DFT results

| Compound | Space group | Case | Theory | Remark | Result | experiment |
|---|---|---|---|---|---|---|
| chalcopyrite ZnSnP$_{2}$ | I-42d | - | PET-MAD-S 1.6 (machine-learned potential) | without LO-TO splitting | ω$_{max}$(Γ) 340 cm-1 | - |
| Ga$_{4}$Al$_{4}$P$_{7}$As | P3m1 | [0001] axis strained uniaxially by +1% | GGA-PBEsol | - | lattice parameter a 3.859 Å; lattice constant c 25.70 Å; mass density 3.400 g/cm3; average nearest-neighbor distance 2.371 Å; minimum first-shell coordination distance d$_{min}$ of P 2.367 Å; distance from P to its farthest first-shell neighbor 2.391 Å | - |
| orthorhombic ZnGeN$_{2}$ | Pna2$_{1}$ | sheared by +1.5% between the [001] and [010] axes | HSE06@PBE | - | computed minimum direct band gap 3.263 eV | unstrained ZnGeN2 (beta-NaFeO2-type orthorhombic, Pna21): band gap 3.4 eV (powder, UV-vis diffuse reflectance) |
| TiVP$_{2}$ | Imm2 | (010) biaxial strain, ε = +0.8% | LDA | doubtful: the smearing may have much effect on the result | net spin moment 0.00 μB per atom | - |